{"compound": "Rh₂Au₂CS", "space_group": "No. 99", "method": "rev-vdW-DF2", "crystal density [g/cm3]": 11.21, "average nearest-neighbor distance [Å]": 2.186, "unit-cell parameter a [Å]": 3.617, "cell parameter along the c axis [Å]": 7.291, "average distance from the S site to the atoms in its nearest-neighbour shell [Å]": 2.205}
{"compound": "NiAs-type BiNi", "method": "GGA-PBE", "crystal density [g/cm3]": 11.17, "average nearest-neighbor distance [Å]": 2.688, "unit-cell parameter a [Å]": 4.181, "cell parameter along the c axis [Å]": 5.256, "mean bond length between the Ni site and its 8 nearest neighbours [Å]": 2.718, "experiment": "a = 4.07, c = 5.33 Å (anti-NiAs type, 298 K)"}
{"compound": "V₂TiMoO₈", "space_group": "No. 65", "method": "GGA-PBE", "crystal density [g/cm3]": 4.893, "average nearest-neighbor distance [Å]": 1.958, "unit-cell parameter a [Å]": 6.562, "length of lattice vector b [Å]": 6.612, "cell parameter along the c axis [Å]": 5.847, "mean bond length between the Ti site and its 6 nearest neighbours [Å]": 1.980}
{"compound": "Sc₃AlO₆", "space_group": "No. 6", "method": "GGA-PBEsol", "crystal density [g/cm3]": 3.737, "average nearest-neighbor distance [Å]": 1.984, "unit-cell parameter a [Å]": 5.906, "length of lattice vector b [Å]": 3.232, "cell parameter along the c axis [Å]": 6.329, "conventional-cell β [deg]": 108.5}
{"compound": "wurtzite MgTe", "space_group": "P63mc", "method": "GGA-PBE", "crystal density [g/cm3]": 3.660, "unit-cell parameter a [Å]": 4.607, "experiment": "density = 3.85 g/cm³ (wurtzite), a = 4.54, c = 7.395 Å"}
{"compound": "SnZnSSe", "space_group": "No. 26", "method": "rVV10", "crystal density [g/cm3]": 4.456, "average nearest-neighbor distance [Å]": 2.429, "unit-cell parameter a [Å]": 4.013, "length of lattice vector b [Å]": 4.608, "cell parameter along the c axis [Å]": 11.89, "mean bond length between the Zn site and its 3 nearest neighbours [Å]": 2.354}
{"compound": "RuCo₃N", "space_group": "No. 5", "method": "GGA-PBE", "crystal density [g/cm3]": 8.763, "average nearest-neighbor distance [Å]": 1.875, "unit-cell parameter a [Å]": 6.905, "length of lattice vector b [Å]": 7.265, "cell parameter along the c axis [Å]": 4.417, "conventional-cell β [deg]": 93.32}
{"compound": "Mn₂PtPd", "space_group": "No. 47", "method": "GGA-PBE", "remark": "not the ground state", "crystal density [g/cm3]": 11.27, "average nearest-neighbor distance [Å]": 2.712, "unit-cell parameter a [Å]": 2.968, "length of lattice vector b [Å]": 3.438, "cell parameter along the c axis [Å]": 5.940, "mean bond length between the Mn site and its 12 nearest neighbours [Å]": 2.799}
{"compound": "ScIn₃O₆", "space_group": "No. 8", "method": "GGA-PBEsol", "crystal density [g/cm3]": 6.244, "average nearest-neighbor distance [Å]": 2.073, "unit-cell parameter a [Å]": 12.09, "length of lattice vector b [Å]": 3.261, "cell parameter along the c axis [Å]": 6.824, "conventional-cell β [deg]": 106.4}
{"compound": "HfZr2GeO8", "space_group": "Imm2", "method": "GGA-PBE", "crystal density [g/cm3]": 6.395, "average nearest-neighbor distance [Å]": 2.000, "unit-cell parameter a [Å]": 6.769, "length of lattice vector b [Å]": 6.770, "cell parameter along the c axis [Å]": 6.364, "mean bond length between the Zr site and its 6 nearest neighbours [Å]": 2.105}
{"compound": "Zn₃HgS₂Se₂", "space_group": "No. 8", "method": "r²SCAN", "crystal density [g/cm3]": 5.671, "average nearest-neighbor distance [Å]": 2.414, "unit-cell parameter a [Å]": 14.86, "length of lattice vector b [Å]": 3.970, "cell parameter along the c axis [Å]": 6.932, "conventional-cell β [deg]": 117.6}
{"compound": "GeBi₂Se₂Te₂", "space_group": "No. 160", "method": "GGA-PBEsol", "crystal density [g/cm3]": 7.731, "average nearest-neighbor distance [Å]": 2.895, "unit-cell parameter a [Å]": 4.158, "cell parameter along the c axis [Å]": 38.90, "mean bond length between the Bi site and its 6 nearest neighbours [Å]": 3.194}
{"compound": "Lu₂Si₂O₇", "space_group": "No. 227", "system": "ε_[110] = -0.5%, uniaxial", "method": "r²SCAN", "crystal density [g/cm3]": 7.976, "average nearest-neighbor distance [Å]": 1.879, "minimum first-shell coordination distance d_min of Si [Å]": 1.806, "longest Si bond length in the first coordination shell [Å]": 1.817, "mean lateral strain ε_lat [%]": 0.134, "experiment": "unstrained Lu2Si2O7 (thortveitite type, monoclinic, C2/m): density = 6.23 g/cm³"}
{"compound": "PbSi₂Ge₃", "space_group": "No. 22", "method": "GGA-PBE", "crystal density [g/cm3]": 5.273, "average nearest-neighbor distance [Å]": 2.502}
{"compound": "CO₂", "space_group": "No. 180", "method": "r²SCAN", "crystal density [g/cm3]": 3.017, "average nearest-neighbor distance [Å]": 1.387, "unit-cell parameter a [Å]": 4.255, "cell parameter along the c axis [Å]": 4.635, "mean bond length between the C site and its 4 nearest neighbours [Å]": 1.387, "experiment": "CO2 (solid, Pa-3): density = 1564 kg/m³ (194.75 K, solid at sublimation point)"}
{"compound": "Mg₂Pb₃As₃", "space_group": "No. 99", "method": "GGA-PBEsol", "crystal density [g/cm3]": 7.882, "average nearest-neighbor distance [Å]": 2.914, "unit-cell parameter a [Å]": 5.004, "mean bond length between the Pb site and its 12 nearest neighbours [Å]": 3.381}
{"compound": "GaAlSb2", "space_group": "R3m", "method": "GGA-PBEsol", "crystal density [g/cm3]": 4.876, "average nearest-neighbor distance [Å]": 2.655, "unit-cell parameter a [Å]": 4.343, "cell parameter along the c axis [Å]": 21.28, "mean bond length between the Sb site and its 4 nearest neighbours [Å]": 2.660}
{"compound": "HfZr₂Si₃C₆", "space_group": "No. 157", "method": "GGA-PBE", "crystal density [g/cm3]": 5.336, "average nearest-neighbor distance [Å]": 1.961, "unit-cell parameter a [Å]": 5.858, "cell parameter along the c axis [Å]": 5.416, "mean bond length between the Zr site and its 4 nearest neighbours [Å]": 2.149}
{"compound": "HfCrN₂", "space_group": "No. 44", "method": "GGA-PBE", "crystal density [g/cm3]": 10.14, "average nearest-neighbor distance [Å]": 2.137, "unit-cell parameter a [Å]": 3.082, "length of lattice vector b [Å]": 10.71, "cell parameter along the c axis [Å]": 5.131, "mean bond length between the Cr site and its 6 nearest neighbours [Å]": 2.182}
{"compound": "Sn", "space_group": "Pm-3m", "method": "GGA-PBE", "crystal density [g/cm3]": 6.675, "average nearest-neighbor distance [Å]": 3.091, "unit-cell parameter a [Å]": 3.091, "mean bond length between the Sn site and its 6 nearest neighbours [Å]": 3.091, "experiment": "Sn (phase not stated): density = 7.3 g/cm³ (293 K, higher of two allotrope values)"}
{"compound": "Hg₆Se₅Te", "space_group": "No. 156", "method": "GGA-PBE", "crystal density [g/cm3]": 7.532, "average nearest-neighbor distance [Å]": 2.725, "unit-cell parameter a [Å]": 4.471, "cell parameter along the c axis [Å]": 21.98, "mean bond length between the Hg site and its 4 nearest neighbours [Å]": 2.742}
{"compound": "Si3P4", "space_group": "P63/m", "method": "GGA-PBE", "crystal density [g/cm3]": 2.268, "average nearest-neighbor distance [Å]": 2.255, "unit-cell parameter a [Å]": 9.780, "cell parameter along the c axis [Å]": 3.679, "shortest interatomic distance involving Si [Å]": 2.251}
{"compound": "Mn₃Co₆Ga₂Sn", "space_group": "No. 164", "method": "GGA-PBEsol", "crystal density [g/cm3]": 9.156, "average nearest-neighbor distance [Å]": 2.428, "unit-cell parameter a [Å]": 4.044, "cell parameter along the c axis [Å]": 9.942, "mean bond length between the Sn site and its 8 nearest neighbours [Å]": 2.523}
{"compound": "Se", "space_group": "No. 152", "method": "GGA-PBEsol", "crystal density [g/cm3]": 5.451, "average nearest-neighbor distance [Å]": 2.442, "unit-cell parameter a [Å]": 4.031, "cell parameter along the c axis [Å]": 5.129, "mean bond length between the Se site and its 2 nearest neighbours [Å]": 2.442, "experiment": "density = 4.81 g/cm³ (gray (metallic), hexagonal, 293 K), a = 4.364, c = 4.959 Å (trigonal A8, 298 K)"}
{"compound": "1T-TiSSe", "space_group": "P3m1", "method": "rev-vdW-DF2", "crystal density [g/cm3]": 4.359, "average nearest-neighbor distance [Å]": 2.461, "unit-cell parameter a [Å]": 3.449, "cell parameter along the c axis [Å]": 5.875, "mean bond length between the Ti site and its 6 nearest neighbours [Å]": 2.488}
{"compound": "PbSrSn₂O₆", "space_group": "No. 225", "method": "GGA-PBEsol", "crystal density [g/cm3]": 7.751, "average nearest-neighbor distance [Å]": 2.202, "unit-cell parameter a [Å]": 8.135, "mean bond length between the Sn site and its 6 nearest neighbours [Å]": 2.034}
{"compound": "NaCdSb", "space_group": "No. 129", "method": "GGA-PBEsol", "crystal density [g/cm3]": 5.306, "average nearest-neighbor distance [Å]": 3.018, "unit-cell parameter a [Å]": 4.594, "cell parameter along the c axis [Å]": 7.628, "mean bond length between the Na site and its 9 nearest neighbours [Å]": 3.387}
{"compound": "cubic AgTaO₃", "system": "+4.5% (001) biaxial strain", "method": "GGA-PBEsol", "crystal density [g/cm3]": 8.407, "average nearest-neighbor distance [Å]": 2.173, "minimum first-shell coordination distance d_min of O [Å]": 1.945, "longest O bond length in the first coordination shell [Å]": 2.068, "(001) out-of-plane strain [%]": -1.719, "experiment": "unstrained AgTaO3 (perovskite type): density = 9.244 g/cm³ (X-ray cell volume)"}
{"compound": "KNa₂SbI₆", "space_group": "No. 83", "method": "GGA-PBE", "crystal density [g/cm3]": 3.391, "average nearest-neighbor distance [Å]": 3.162, "unit-cell parameter a [Å]": 8.770, "cell parameter along the c axis [Å]": 6.166, "mean bond length between the K site and its 6 nearest neighbours [Å]": 3.450}
{"compound": "α-PbO2-type SnO2", "space_group": "Pbcn", "method": "GGA-PBEsol", "crystal density [g/cm3]": 6.957, "average nearest-neighbor distance [Å]": 2.045, "unit-cell parameter a [Å]": 4.752, "length of lattice vector b [Å]": 5.759, "cell parameter along the c axis [Å]": 5.258, "mean bond length between the Sn site and its 6 nearest neighbours [Å]": 2.078, "experiment": "a = 4.714, b = 5.727, c = 5.214 Å (powder, X-ray diffraction, on the paper's own axes); SnO2 (tetragonal, P42/mnm): density = 6950 kg/m³ (293 K)"}
{"compound": "NbW3", "space_group": "Pm-3m", "method": "GGA-PBEsol", "crystal density [g/cm3]": 16.22, "average nearest-neighbor distance [Å]": 2.857, "unit-cell parameter a [Å]": 4.040, "mean bond length between the W site and its 12 nearest neighbours [Å]": 2.857}
{"compound": "RuCu₃", "space_group": "No. 123", "method": "GGA-PBEsol", "crystal density [g/cm3]": 10.09, "average nearest-neighbor distance [Å]": 2.533, "unit-cell parameter a [Å]": 2.533, "cell parameter along the c axis [Å]": 7.483, "mean bond length between the Ru site and its 12 nearest neighbours [Å]": 2.606}